Simulation summary

formula, space group, system, functional, remark, result, expt.
As₂Ga₃InN₂, R3m, "O dopant on a N site (O_N) (next to 4 Ga), doped with 25% oxygen", r2SCAN, -, a 3.704 Å; length of lattice vector c 36.87 Å; ⟨d⟩ from the doped site to its 4 NNs 2.127 Å; ΔV/V (per-atom volumes) 2.273 %, -
La₄O₁₂Ti₃, R3̄, -, r2SCAN, -, calculated width of the largest electronic gap close to E_F 3.437 eV; calculated energy gap between occupied and unoccupied states 3.437 eV, "optical gap 3.9 eV (at an unstated temperature, from a diffuse-reflectance Tauc plot, on a powder)"
AgHgLiS₃SnTe, P1, -, PBEsol, -, bulk modulus 42 GPa, -
awaruite (FeNi₃), -, "Mg dopant on a Ni site (Mg_Ni), substitution level 1/24", PBEsol, -, a 3.508 Å; ⟨d⟩ from the doped site to its 12 NNs 2.534 Å; ΔV/V (per-atom volumes) 1.611 %, -
CaLa2SbN, P4/mmm, "neutral La vacancy, 30-atom cell", HSE06, -, D(E) averaged from about 0.4 eV below to about 0.4 eV above E_F 0.448 states/eV per atom, -
CdHgMgS₃, -, "(010)-oriented film, film thickness ca. 8 Å, Miller indices {100} referred to the underlying tetragonal lattice", HSE06, -, EA 3.98 eV, -
(110)-oriented Co₃Hf₂Zr surface, P4/mmm, 8.8 Å thin film, HSE12s, -, calculated band gap 0.00 eV, -
(110)-oriented CrMn₂Ni surface, Fm3̄m, 6.0 Å thin film, PBEsol+DMFT, -, calculated band gap 0.00 eV, -
In3Ga5P7As, Pmm2, "Al substituting for Ga (site 4 of 5), 1 in 10", r2SCAN+rVV10, -, calculated width of the largest electronic gap close to E_F 1.461 eV; calculated energy gap between occupied and unoccupied states 1.461 eV, -
Ag₂BeGeS₄, I4̄, -, HSE06, -, calculated width of the largest electronic gap close to E_F 2.689 eV; calculated energy gap between occupied and unoccupied states 2.689 eV, -
Ti5WGe2Si2, Cmmm, "(010) surface, 8.7 Å film", optB88-vdW, doubtful: it includes the strain energy of another functional's geometry, surface energy γ 1.37 J m⁻², -
Cu2Zn3, Fdd2, "(100) surface, 8.7 Å film", r2SCAN, -, average nearest-neighbor distance 2.476 Å; geometric slab thickness excluding atomic radii 7.090 Å; shortest interatomic distance 2.464 Å, -
Ba2CdH6, I4/mmm, "neutral Ba-on-Cd antisite, 36-atom cell", GW (G0W0 from HSE06), -, calculated width of the largest electronic gap close to E_F 2.688 eV; calculated energy gap between occupied and unoccupied states 2.688 eV, -
(100)-oriented Zn₃Zr₂ surface, Fdd2, 6.9 Å thin film, HSE06, doubtful: it includes the strain energy of another functional's geometry, surface energy γ 1.70 J m⁻², -
β-NaFeO2-type zinc germanium nitride, -, -, SCAN+rVV10, -, calculated width of the largest electronic gap close to E_F 2.165 eV; calculated energy gap between occupied and unoccupied states 2.165 eV, band gap 3.4 eV (direct)
NiAs-type niobium monosulfide, P6₃/mmc, -, HSE06, -, D(E) averaged from about 0.2 eV below to about 0.2 eV above E_F 0.537 states/eV per atom; mean carrier speed at the Fermi energy 6.933 10⁵ m/s, -
Ga₂InSn, P4/nmm, -, PBEsol, -, formation energy from the elements 0.04 eV per atom, -
TiNb2Ge6, C222, -, optB86b-vdW, -, D(E) averaged from about 0.4 eV below to about 0.4 eV above E_F 0.334 states/eV per atom, -
silver(II) hexafluoroantimonate, P1̄, "2D sheet, 1L", rVV10, -, D(E) averaged from about 0.2 eV below to about 0.2 eV above E_F 0.355 states/eV per atom, -
CdMg₂O₄Zn, Cm, "neutral Cd antisite on the Zn site (Cd_Zn), supercell of 32 atoms", HISS, -, calculated width of the largest electronic gap close to E_F 3.476 eV; calculated energy gap between occupied and unoccupied states 3.476 eV, -
Ag3In4Sn, P3m1, -, r2SCAN, -, a 3.185 Å; length of lattice vector c 20.82 Å, -
(010)-oriented Pd₂SbSr surface, Pnma, 10.6 Å thin film, r2SCAN, -, D(E) averaged from about 0.2 eV below to about 0.2 eV above E_F 0.334 states/eV per atom, -
Ag2In2GeO6, C2/m, "N substituting for O (4-fold site), 1 in 18", WC, doubtful: it includes the strain energy of another functional's geometry, energy of substitution 3.71 eV, -
(010)-oriented Au₆In₂Pd surface, C2/m, 8.2 Å thin film, PBEsol, doubtful, D(E) averaged from about 0.2 eV below to about 0.2 eV above E_F 0.297 states/eV per atom, -
Co₂Ni₃Pt₄, C2/m, -, r2SCAN, -, formation energy from the elements -0.09 eV per atom, -
CuTa₃, Pm3̄n, "neutral Cu vacancy (V_Cu), supercell of 32 atoms", PBEsol, -, D(E) averaged from about 0.4 eV below to about 0.4 eV above E_F 1.122 states/eV per atom, -
RbKS, Pnma, "As substituting for S, 1 in 8", r2SCAN, -, total spin moment per cell 1 μ_B; largest atomic spin magnetic moment 0.664 μ_B, -
Al₂B₆N₅P₃, P3m1, -, HSE12, -, calculated width of the largest electronic gap close to E_F 1.121 eV; calculated energy gap between occupied and unoccupied states 1.121 eV, -
PdPtSi₂Zr, I4̄m2, -, MACE-MPA-0 (machine-learned potential), doubtful, formation energy referenced to the I4/mmm phases of ZrPt₂Si₂ and ZrPd₂Si₂ -22.00 meV/atom, -
InSnBi, F-43m, "Tl substituting for In, 1 in 8", PBEsol, -, D(E) averaged from about 0.4 eV below to about 0.4 eV above E_F 0.423 states/eV per atom, -
(010)-oriented CdHg₂S₂Se surface, Cmc2₁, 10.9 Å thin film, PBEsol, -, ionization energy 5.57 eV, -
Pb₇S₂Se₂Te₃, C2/m, "neutral Te antisite on the Se site (Te_Se), 42-atom cell, chemical potentials of the pure elements", revTPSS, doubtful: it includes the strain energy of another functional's geometry, formation energy 0.42 eV, -